DFT results

Ba2MgS2I2 [I4/mmm], (100) surface, 9.9 Å film by WC => calculated Eg (direct) 2.759 eV
NbTaC [#26] by vdW-DF3-opt1 => enthalpy of formation -0.6 eV atom⁻¹
Cd2MgSTe2(010) surface [#44], film 19.9 angstroms in thickness by optB86b-vdW => VBM depth below vacuum 5.6 eV
Na2YScSe4 [P2/m] by vdW-DF3-opt1 (remark: doubtful: it includes the strain energy of another functional's geometry) => enthalpy of formation -1.7 eV atom⁻¹
Sn2Pb4SeTe5 [#156] by r2SCAN meta-GGA (remark: doubtful: the cell may not be fully relaxed) => lattice constant c 22.30 Å
Sn3P2Se6 [P-3] by r2SCAN meta-GGA => bulk modulus 35 GPa
Co4FeGe, slab model of the (100) surface, ca. 15 Å thick, in the ordered crystal's own setting by HSE06 hybrid DFT (remark: doubtful) => work function φ 4.0 eV
Pb5Mg2S7 [#12], S(Pb)⁰ (site 2 of 3), 42-atom supercell, referenced to the pure elements by vdW-DF3-opt1 (remark: doubtful: it includes the strain energy of another functional's geometry) => ΔEf 2.7 eV
NiPd(11-20) surface [#156], film 5.3 angstroms in thickness by DFT (PBEsol) => surface energy σ 2.1 J m⁻²
AlScSe3 [#36] by PET-MAD-S 1.6+D3(BJ) (machine-learned potential) => highest zone-center phonon frequency of the computed cell 385.1 cm-1
hexagonal cadmium telluride, Na(Cd), 1 of 18 replaced by HSE06 hybrid DFT => calculated width of the largest electronic gap close to EF 1.599 eV, calculated HOMO-LUMO gap 0.000 eV; vs experiment: CdTe (P63mc): band gap 1.47 eV (film, UV-Vis absorption)
D022 tantalum trialuminide, Nb(Al) (site 1 of 2), 1 of 27 replaced by r2SCAN meta-GGA => ΔE_sub 1.1 eV
AlNiIrY2(100) surface [#44], film 8.3 angstroms in thickness by vdW-DF2 => work function φ 3.8 eV
SnFeMnTa(110) surface [#216], film 8.6 angstroms in thickness by PET-OMat-S (machine-learned potential) => surface energy σ 1.8 J m⁻²
In3AsSSe2 [#31], Si(As), 1 of 4 replaced by PBEsol+D3(BJ) (remark: doubtful: it includes the strain energy of another functional's geometry) => ΔE_sub 1.2 eV
CuPd2Hf(100) surface [#59], film 4.5 angstroms in thickness by HSE06 hybrid DFT (remark: doubtful: it includes the strain energy of another functional's geometry) => surface energy σ 1.5 J m⁻²